Task: estimate the r2SCAN0 result for Ge5Si11 [Pm, monoclinic] ((010) biaxial strain, ε = -2%).
Answer: computed min. direct gap 1.249 eV

Q: What does DFT-PBE give for LaYNb2O8 [C2, monoclinic]?
A: The computed min. direct gap is 3.769 eV.

Task: estimate the DFT-r2SCAN result for HfZrS2Se2 [P-3m1, trigonal] ((0001) biaxial strain, ε = +1%).
Answer: computed min. direct gap 1.335 eV

Task: estimate the DFT-HSE06 result for tungsten trisulphide (WS3) [P4/ncc, tetragonal].
Answer: computed min. direct gap 1.473 eV

Task: estimate the WC result for B2AlP2As [P3m1].
Answer: computed min. direct gap 1.422 eV

Task: estimate the DFT-PBEsol result for Si3Ge5 [Pmm2] (+1.5% biaxial strain in the (100) plane, other dimensions held) (remark: doubtful: the gap is so narrow that the bands may be crossed or inverted).
Answer: computed min. direct gap 0.439 eV

Q: What does DFT-PBEsol give for α-beryllium sulphate (at p = 8 GPa)?
A: The computed min. direct gap is 7.805 eV.

Experimentally, GaP (F-43m) has a smallest direct gap of 2.78 eV (E0 end point of the alloy series).
Q: What does GW (G₀W₀@PBE) give for gallium(III) phosphide (GaP)?
A: The computed min. direct gap is 2.674 eV.

Task: estimate the B3PW91 result for cubic potassium niobium oxide.
Answer: computed min. direct gap 3.753 eV

Q: What does DFT-PBEsol give for MgTiGeO5 [Amm2, orthorhombic] ((100) biaxial strain, ε = +3%)?
A: The computed min. direct gap is 2.539 eV.

In experiments on V2O5 (Pmmn), the smallest direct gap is 2.3 eV (powder, diffuse reflectance).
Task: estimate the DFT-HSE06 result for vanadia (V2O5) [Cmcm, orthorhombic].
Answer: computed min. direct gap 3.797 eV

In the lab, unstrained CrSi2 (P6222) shows a smallest direct gap of 0.67 eV (optical absorption).
Q: What does DFT-PBEsol give for hexagonal chromium disilicide (uniaxial strain ∥ [0001]: +3%, transverse dimensions constant)?
A: The computed min. direct gap is 0.574 eV.

Task: estimate the HSE06@PBE result for CsAgO [I4/mmm, tetragonal] (at p = 6 GPa).
Answer: computed min. direct gap 2.597 eV

Q: What does optB86b-vdW give for Ge3Si3N8 [Imm2, orthorhombic] ((001)-plane biaxial strain: +3%, cell clamped out of plane)?
A: The computed min. direct gap is 2.016 eV.

Task: estimate the DFT-HSE06 result for Pb2Ti4O9F2 [C2/m, monoclinic] (+3.38% shear, axes [010] and [100]).
Answer: computed min. direct gap 4.054 eV

Task: estimate the DFT-HSE06 result for WSnS4 [P-6m2, hexagonal].
Answer: computed min. direct gap 1.599 eV